Simulation summary

- C1b MnAuSn: DFT (r2SCAN) volume 21.3 Å³ per atom
- SrIBr (No. 62): r2SCAN+rVV10 density ρ 4.93 g/cm3, decomposition energy (negative if stable) -30 meV atom⁻¹, cohesive energy 3.84 eV/atom
- KMnO2 (P21/m): r2SCAN+rVV10 net magnetic moment μ 0.00 Bohr magnetons per atom
- NpSe3 (Pm-3n): the Hubbard-I limit (on PBEsol, with multiplets scaled as the lanthanides' are) f-ion oxidation state (Hubbard-I) 3, energy cost of promoting an electron from the occupied bands into the f states within Hubbard-I 4.0 eV
- Ti2Cu (No. 139): DFT (PBE) E_f -0.13 eV/atom; vs measured: formation enthalpy -24.6 kJ/mol (calorimetry)
- Hf9Re5 (No. 194): DFT (r2SCAN) density ρ 15.44 g/cm3, cohesive energy 7.05 eV/atom, N(E_F) 0.976 per eV per atom
- CoFeCl6 (No. 10): r2SCAN+rVV10 net magnetic moment μ 0.00 Bohr magnetons per atom
- Ti5Hg3Ga (No. 193): DFT (PBE) net magnetic moment μ 0.12 Bohr magnetons per atom